First-principles data

HSE06 hybrid DFT run on SrMg2As2 [I4/mmm] finished: computed least direct gap = 1.74 eV
r2SCAN0 run on BeCsAsO₄ [Pna2₁, orthorhombic] finished: computed least direct gap = 7.48 eV, density = 4.40 g/cm³, energy above competing phases = -63 meV/atom
HSE06 hybrid DFT run on Au₅S₂Br [Imma, orthorhombic] finished: computed least direct gap = 1.82 eV
DFT (PBE) run on Ca(IO3)2 [P21] finished: computed least direct gap = 3.83 eV
HSE06 hybrid DFT run on Bi₂TlRbO₄ [C2, monoclinic] finished: computed least direct gap = 3.02 eV
HSE06 hybrid DFT run on chalcopyrite MgSiP2 [I-42d] finished: computed least direct gap = 2.00 eV; vs experimental value: band gap = 2.03 eV (chalcopyrite, 298 K, pseudodirect, E perpendicular to c, photoconductivity)
HSE06 hybrid DFT run on ZrCa₂O₄ [Pbam, orthorhombic] finished: computed least direct gap = 5.47 eV
HSE06 hybrid DFT run on KHo2CuSe4 [Cmcm] (remark: 4f levels left out) finished: computed least direct gap = 1.97 eV
HSE06 hybrid DFT run on NaHS [P3₁12, trigonal] finished: computed least direct gap = 4.07 eV
HSE06 hybrid DFT run on Sn₂InRbSe₆ [P1, triclinic] finished: computed least direct gap = 2.19 eV
r2SCAN meta-GGA run on PaAcO₄ [C2/m, monoclinic] finished: computed least direct gap = 3.43 eV
HSEsol run on Ag₃K₃As₂ [R3̄m, rhombohedral] finished: computed least direct gap = 1.67 eV, density = 4.51 g/cm³, energy above competing phases = -50 meV/atom
HSE06 hybrid DFT run on InLiCs₂F₆ [R3̄m, rhombohedral] finished: computed least direct gap = 7.71 eV
r2SCAN+rVV10 run on MgSe [P42/mnm] finished: computed least direct gap = 3.25 eV; vs experimental value: MgSe (zinc blende, F-43m): band gap = 4.05 eV (300 K)
r2SCAN0 run on Be₃CaKF₉ [P6̄c2, hexagonal] finished: computed least direct gap = 10.87 eV, density = 2.34 g/cm³, energy above competing phases = 10 meV/atom
HSE06 hybrid DFT run on SnO [Cmce, orthorhombic] finished: computed least direct gap = 2.40 eV; vs experimental value: SnO (P4/nmm): smallest direct gap = 2.5 eV
DFT (PBE) run on double perovskite OsNiLa₂O₆ finished: computed least direct gap = 0.21 eV
HSE06 hybrid DFT run on In₂MgSiP₄ [Pc, monoclinic] finished: computed least direct gap = 2.02 eV
HSEsol run on Ge₃SeS₅ [Cc, monoclinic] finished: computed least direct gap = 3.15 eV, density = 3.20 g/cm³, energy above competing phases = 4 meV/atom
HSE06 hybrid DFT run on Cu₃KS₂ [C2/m, monoclinic] finished: computed least direct gap = 1.59 eV, density = 4.43 g/cm³, energy above competing phases = 45 meV/atom; vs experimental value: band gap = 1.46 eV (powder, UV-vis absorption), density = 4.46 g/cm³ (CsAg3S2 type, X-ray density, X-ray diffraction)
r2SCAN+rVV10 run on Tl₂GeBr₄Cl₂ [Imm2, orthorhombic] finished: computed least direct gap = 1.09 eV
r2SCAN0 run on RbBeF3 [Pm-3m] finished: computed least direct gap = 11.26 eV, density = 4.65 g/cm³, energy above competing phases = 434 meV/atom
r2SCAN+U run on ScFeO₃ [P6₃/mmc, hexagonal] finished: computed least direct gap = 2.14 eV
r2SCAN meta-GGA run on AgCsF₆ [R3̄, rhombohedral] finished: computed least direct gap = 2.16 eV